Computed values

HgInAsSe (R3m) was studied in HSE06, where its calculated minimum direct band gap equals 0.18 eV and its calculated band gap with SOC equals 0.06 eV.
Within r²SCAN+rVV10, K3TaTe4 (Pnma, orthorhombic) is found to have a net spin moment of 0.00 μB/atom.
KCu3S2 (C2/m) was studied in r2SCAN, where its atomic volume equals 17.8 Å^3/atom. Measurements on KCu3S2 (C2/m) find a volume of 18.23 Å³/atom (diffraction).
Within r2SCAN, a (22-1) slab of Zn16Ti7GeO32 (C2/m, monoclinic) is found to have a surface energy σ of 1.02 J/m².
Nb3Mo7 (C2/m, monoclinic) was studied in RPBE, where its E_ads(N) from RPBE equals -1.69 eV.
Within r2SCAN, BaSr7Mn4Ge8O4S24 (Cm) is found to have a D_calc of 3.46 g/cm^3, a decomposition energy ΔE_d (compound minus competing phases) of -1 meV atom⁻¹ and an E_coh per atom of 4.40 eV/atom.
Within r2SCAN, Zr3CoAs2 (Pnma, orthorhombic) is found to have a ΔE_f of -0.97 eV/atom.
Within r²SCAN with the RPA's correction, neutral V_N in LiSrN (P4_2/mmc, tetragonal) is found to have a N vacancy formation energy with RPA correction of 1.89 eV.
CaAgAsO4 (Cmcm, orthorhombic) was studied in r2SCAN, where its ΔE_f equals -1.84 eV/atom.
FeCo5Ga2 (P4/mmm, tetragonal) (elements: metals) was studied in r2SCAN, where its lowest formation energy of an A_B + B_A antisite defect pair equals 0.03 eV.
Within r²SCANh, VCd8GaSn4Ge2P16 (I-4, tetragonal) (no spin) is found to have a D_calc of 4.66 g/cm^3.
Within HSE06, as a correction to r²SCAN+rVV10, a (11-20) slab of Sr3WO6 (R-3, rhombohedral) (remark: from the mean of two faces 0.7 eV apart; about 0.3 eV less on a face of like energy) is found to have an IP_HSE06 of 5.50 eV and an E_vac − E_C (HSE06) of 0.73 eV.
In2Ir2O7(OH) (P1, triclinic) was studied in r2SCAN (remark: the magnetic order is undecided), where its net spin moment equals 0.00 μB/atom.
Within r2SCAN, Nb2MnFe3 (P6_3/mmc, hexagonal) is found to have a largest site-resolved magnetic moment of 2.79 μB, a spontaneous magnetization of 0.30 T, a Fermi-level spin polarization magnitude of 5 % and a FM stabilisation energy against the most favourable competing order of -48 meV per magnetic atom.
Within r2SCAN, AuBe4Cd3Sn8P16 (I-4, tetragonal) is found to have an atomic volume of 22.3 Å^3/atom.
A (110) slab of B2 TiRu (slab: large) was studied in r2SCAN, where its r2SCAN-calculated hydrogen adsorption energy ΔE_H equals -1.06 eV, its r²SCAN adsorption energy of OH equals -2.125 eV and its r2SCAN adsorption energy of H relative to that of OH equals 1.07 eV.